Simulation summary

In experiments on SrCuSeF (P4/nmm), the optical gap is 2.8 eV (at an unstated temperature, by optical transmission, on a film). With HSE06, we obtain for SrCuSeF (#129) (-2% uniaxial strain parallel to [110]) a computed bandgap energy of 2.44 eV.
With mBEEF, we obtain for LaAgO (P4/nmm) a formation energy per atom of -2.22 eV/atom.
With PBEsol, we obtain for VAl2 (#65) (lattice fixed to that of TiAl2) a density of states within about 0.2 eV of the Fermi energy of 0.807 states/eV per atom, a free-carrier plasma energy averaged over all directions of 3.493 eV and a directionally averaged resistivity–mean free path product of 12.31 10⁻¹⁶ Ω m².
Calculations on MgHf2Ir3 (#123) with HSE06 yield a cell volume per atom of 16.6 Å^3/atom.